{"formula": "Ag3 Sn1 Te3", "sg": "P2_1/c, no. 14", "case": "(001) facet", "xc": "r2SCAN+rVV10", "ionization potential (IP) [eV]": 5.20}
{"formula": "Be1 P16 Sr16 Zn7", "sg": "P1, no. 1", "xc": "HSEsol", "mean atomic volume [Å3/atom]": 24.5}
{"formula": "Cr1 Sb2 Zr5", "sg": "I4/mcm, no. 140", "case": "(100) facet", "xc": "RPBE", "remark": "on (100), next to Cr and Zr", "dissociation barrier of adsorbed N2 (RPBE) [eV]": 1.22, "RPBE energy of N2 fragments coadsorbed on neighboring sites [eV]": -2.93}
{"formula": "Yb3Fe5O12 garnet", "xc": "hybrid DFT (HSE06)", "computed smallest direct gap [eV]": 3.37}
{"formula": "Bi8 O28 Si7 Zr1", "sg": "Cm, no. 8", "xc": "r2SCANh", "magnetic moment [Bohr magnetons per atom]": 0.00}
{"formula": "Zn2SnO4", "sg": "R-3", "case": "(21-31) surface", "xc": "DFT (r2SCAN)", "remark": "perhaps lowered by a distortion", "surface energy [J m-2]": 1.15}
{"formula": "LiCa3OsO6", "sg": "R-3c", "case": "(10-11) surface", "xc": "DFT (r2SCAN)", "remark": "may be polar", "surface energy [J m-2]": 1.36}
{"formula": "As1 Cr1 Ti1", "sg": "P-62m, no. 189", "case": "(11-21) facet", "xc": "RPBE", "N adsorption energy (RPBE) [eV]": -1.74}
{"formula": "As16 S17", "sg": "P2, no. 3", "xc": "hybrid DFT (HSE06)", "magnetic moment [Bohr magnetons per atom]": 0.00}
{"formula": "Ag1 In1 S4 Zn2", "sg": "I-4, no. 82", "xc": "r2SCAN+rVV10", "shear modulus μ [GPa]": 23, "Young's modulus (Y) [GPa]": 63}
{"formula": "Lu2MnZrO6", "sg": "P21/c", "xc": "r2SCAN+U", "maximum local magnetic moment [μB]": 4.14, "volume magnetization μ0M [T]": 0.00, "energy of the lowest non-ferromagnetic order relative to the ferromagnetic state [meV per magnetic atom]": -2}
{"formula": "Ta3Al3C", "sg": "Fd-3m", "xc": "DFT (r2SCAN)", "elongation of the equilibrium morphology": 1, "particle flatness (Wulff model)": 1, "average surface energy γ_avg of the Wulff particle [J m-2]": 2.202, "nanoparticle formation energy (size 5 nm) [eV/atom]": -0.214, "Wulff crystal sphericity": 0.96}
{"formula": "Cr3 Cs1 O8", "sg": "Pnma, no. 62", "xc": "r2SCAN+U", "magnetic moment [Bohr magnetons per atom]": 0.00}
{"formula": "Sr3Fe2O5", "sg": "Immm", "case": "(001) surface", "xc": "r2SCAN+U", "surface energy [J m-2]": 0.74}
{"formula": "F2 O2 S1", "sg": "P4_12_12, no. 92", "xc": "r2SCAN+rVV10", "mean atomic volume [Å3/atom]": 14.2}
{"formula": "Al1 Br48 Sb15", "sg": "Cm, no. 8", "case": "(100) facet", "xc": "r2SCAN+rVV10", "surface energy [J m-2]": 0.19}
{"formula": "CuAlSnSe4", "sg": "I-4", "case": "(001) surface", "xc": "DFT (r2SCAN)", "surface energy [J m-2]": 0.24}
{"formula": "As1 Ba1 Li1", "sg": "P-6m2, no. 187", "xc": "r2SCAN+rVV10", "mean atomic volume [Å3/atom]": 26.8}
{"formula": "Fe2 Ga3 Mn4", "sg": "P-3m1, no. 164", "xc": "DFT (r2SCAN)", "maximum local magnetic moment [μB]": 3.48, "volume magnetization μ0M [T]": 1.80, "magnitude of the spin polarisation of the Fermi-level density of states [%]": 35, "energy of the lowest non-ferromagnetic order relative to the ferromagnetic state [meV per magnetic atom]": 20}
{"formula": "As1 Ge1 Pt2 Sc4", "sg": "Pm, no. 6", "xc": "DFT (r2SCAN)", "mean atomic volume [Å3/atom]": 19.1}
{"formula": "In2 Mg3 S6", "sg": "C2, no. 5", "xc": "DFT (r2SCAN)", "shear modulus μ [GPa]": 42, "Young's modulus (Y) [GPa]": 102}
{"formula": "L12 CuAu3", "xc": "DFT (r2SCAN)", "mean atomic volume [Å3/atom]": 16.1, "experimental value": "volume 15.58 Å³/atom (diffraction)"}
{"formula": "Al5 Sr1", "sg": "P6/mmm, no. 191", "xc": "r2SCAN+rVV10", "density [g/cm³]": 3.00, "decomposition energy (negative if stable) [meV/atom]": 61, "E_coh [eV/atom]": 3.60, "DOS(EF) [per eV per atom]": 0.39}
{"formula": "L-LiTa3O8", "xc": "r2SCAN+rVV10", "heat of formation [eV/atom]": -3.08}
{"formula": "Cu1 La1 Pd2", "sg": "I4/mmm, no. 139", "xc": "DFT (r2SCAN)", "mean atomic volume [Å3/atom]": 18.6}
{"formula": "Gd1 O8 Rb1 W2", "sg": "C2/c, no. 15", "xc": "r2SCAN+U+rVV10", "density [g/cm³]": 7.62, "decomposition energy (negative if stable) [meV/atom]": -43}
{"formula": "Ag1 Pt8 S8 Sn7", "sg": "P1, no. 1", "xc": "DFT (r2SCAN)", "heat of formation [eV/atom]": -0.53}
{"formula": "Cd1 Sc1 Sn1", "sg": "I4/mmm, no. 139", "xc": "r2SCAN+rVV10", "heat of formation [eV/atom]": -0.48}
{"formula": "Ir4 Tl9 Y11", "sg": "Cmmm, no. 65", "case": "(130) facet", "xc": "DFT (r2SCAN)", "surface energy [J m-2]": 1.14}
{"formula": "ordered ZnTe0.2Se0.8", "sg": "I-4, no. 82", "xc": "DFT (LDA)", "mean atomic volume [Å3/atom]": 22.6}
{"formula": "C3 N1 Ti4", "sg": "R-3m, no. 166", "xc": "r2SCAN+rVV10", "mean atomic volume [Å3/atom]": 9.9}
{"formula": "Ga1 Pt1 Tm1", "sg": "Pnma, no. 62", "case": "(210) facet", "xc": "RPBE", "remark": "on (210), next to Ga and Tm", "dissociation barrier of adsorbed N2 (RPBE) [eV]": 2.26, "DFT-RPBE N2 dissociation barrier starting from the gas-phase molecule [eV]": 2.05, "RPBE energy of the N2 dissociation transition state relative to the gas-phase molecule and clean surface [eV]": 2.053}